Simulation summary

Formula & Space group & System & Theory & Remark & Result & experiment \\
\hline
monoclinic SnWS2Se2 & P2/m, monoclinic & at 2 GPa & rev-vdW-DF2 & - & electronic DOS in a window of about ±0.2 eV centered on the Fermi energy 0.410 states/eV per atom & - \\
monoclinic PtCrO2 & C2/m, monoclinic & -3% uniaxial strain along [001] & PBE & - & calculated bandgap 0.00 eV & - \\
trigonal CsRbCl2 & P-3m1, trigonal & +3% biaxial strain in the (0001) plane & vdW-DF-cx & - & E_strain 5.455 meV/atom; mean in-plane normal stress in the tension-positive convention 0.739 GPa & - \\
HfZrTiN3 & P3m1 & +0.8% biaxial strain in the (0001) plane & LDA & - & average volume per atom 10.8 A^3/atom & - \\
B1 scandium antimonide & - & - & PBEsol & - & crystallographic density D_x 5.650 g/cm³; mean distance to the closest neighbouring atom 2.904 Å; unit-cell edge length a 5.809 Å; ⟨d⟩ from the Sc site to its 6 NNs 2.904 Å & a = 5.838 Å (NaCl type, X-ray diffraction) \\
Mo3Fe3AlGe & Pm & +2.4% biaxial strain in the (010) plane, other dimensions held & SCAN & - & magnetic moment 0.89 μ_B/atom & - \\
In3GaTe2Se2 & C2 & -1.6% uniaxial strain along [001] & PBEsol & - & E_strain 1.314 meV/atom; uniaxial stress (tension positive) -0.924 GPa & - \\
trigonal Ge2SbBiTe5 & P3m1, trigonal & - & rSCAN & doubtful: it includes the strain energy of another functional's geometry & formation energy -0.10 eV per atom & - \\
wurtzite gallium arsenide & - & - & PBEsol & - & Voigt–Reuss–Hill shear modulus 40.99 GPa; Young's modulus (Voigt–Reuss–Hill average) 103.1 GPa; energy relative to zinc blende 11.62 meV/atom; isotropic Poisson ratio (VRH) 0.257; Vickers hardness (empirical model) 6.190 GPa & GaAs (F-43m): Young's modulus = 118 GPa, microindentation hardness = 721 kgf/mm²; GaAs (phase not stated): shear modulus = 46.6 GPa (isotropic average); GaAs (sphalerite, F-43m): Poisson's ratio = 0.29 \\
cubic zirconium nitride & - & - & PBE & - & average volume per atom 12.0 A^3/atom & volume = 11.99 Å³/atom (diffraction) \\
cubic ZrTi3N4 & Pm-3m, cubic & -1% uniaxial strain along [001] & RPBE & - & electronic DOS in a window of about ±0.2 eV centered on the Fermi energy 0.444 states/eV per atom; E_strain 1.363 meV/atom; uniaxial stress (tension positive) -4.314 GPa & - \\
orthorhombic HfZrSi2O8 & C222, orthorhombic & - & PBEsol & - & formation energy -2.96 eV per atom & - \\
cubic rubidium zinc fluoride & - & -1% biaxial strain in the (110) plane & PBE+D3 & doubtful & directionally averaged hole effective mass (harmonic mean) 1.136 m_0 & - \\
tetragonal chromium nitride (CrN) & I4/mmm, tetragonal & +0.5% biaxial strain in the (001) plane & LDA & doubtful & electronic DOS in a window of about ±0.4 eV centered on the Fermi energy 0.723 states/eV per atom & - \\
Co3SeSn2S & R3m & - & SevenNet-l3i5 (machine-learned potential) & - & B_0 73 GPa & - \\
YSc2N3 & Immm & at 8 GPa & rev-vdW-DF2 & - & average volume per atom 12.0 A^3/atom & - \\
monoclinic CdSn3O4 & Cm, monoclinic & - & MACE-MPA-0 (machine-learned potential) & doubtful: it includes the strain energy of another functional's geometry & formation energy -1.23 eV per atom & - \\
trigonal InBN2 & P3m1, trigonal & - & PBEsol & without LO-TO splitting & ω_max(Γ) 1135 cm^-1 & - \\
triclinic MgCd2HgS4 & P1, triclinic & P1 order with 56% unlike pairs & PBEsol & - & crystallographic density D_x 4.919 g/cm³; mean distance to the closest neighbouring atom 2.489 Å; unit-cell edge length a 7.842 Å; cell length b 8.222 Å; c lattice constant 9.754 Å & - \\
rhombohedral lithium hexafluorobismuthate (LiBiF6) & R-3, rhombohedral & - & PBEsol & - & C33 48.48 GPa; C44 20.52 GPa; isotropic Poisson ratio (VRH) 0.132; v_L (polycrystal) 2.707 km s⁻¹; transverse elastic wave velocity in the polycrystal 1.762 km s⁻¹; Debye temperature from elastic constants 240.7 K & - \\
rhombohedral Hf3Zr2O10 & R-3m, rhombohedral & +3% biaxial strain in the (10-10) plane & PET-OMat-S (machine-learned potential) & - & average volume per atom 11.3 A^3/atom & - \\
rhombohedral Er2V17B3 & R-3m, rhombohedral & - & PBE & - & formation energy 0.03 eV per atom & - \\
W2MoS4Se2 & - & 2D sheet, -1.5% biaxial strain in its plane & r2SCAN & doubtful & valence band maximum below the vacuum level 5.94 eV & - \\
B2 MnNi & - & - & PET-OMat-S (machine-learned potential) & - & B_0 162 GPa & - \\